{"compound": "RbBF4", "space_group": "I-4", "method": "r2SCAN+rVV10", "average volume per atom [Å3/atom]": 14.0, "experiment": "RbBF4 (Pnma): volume 15.61 Å³/atom (diffraction)"}
{"compound": "BaSr2V2O8", "space_group": "R-3m", "method": "r2SCAN meta-GGA", "average volume per atom [Å3/atom]": 14.5}
{"compound": "trirutile iron tellurate", "method": "DFT (PBE)", "formation energy [eV per atom]": -1.09}
{"compound": "K3TbF6", "space_group": "P2_1/c", "method": "DFT (PBE)", "average volume per atom [Å3/atom]": 19.7}
{"compound": "KNaO", "space_group": "P6_3/mmc", "method": "r2SCAN meta-GGA", "mass per unit volume [g/cc]": 2.58, "E_compound − E_competing phases [meV per atom]": 63, "cohesive energy per atom [eV per atom]": 2.79}
{"compound": "In6CrO12", "space_group": "R-3", "method": "r2SCAN meta-GGA", "calculated Eg [eV]": 1.09}
{"compound": "MoRe3P2", "space_group": "Pmn2_1", "method": "r2SCAN meta-GGA", "formation energy [eV per atom]": -0.32}
{"compound": "K8Cu3O8", "space_group": "P-1", "method": "r2SCAN meta-GGA", "average volume per atom [Å3/atom]": 16.7}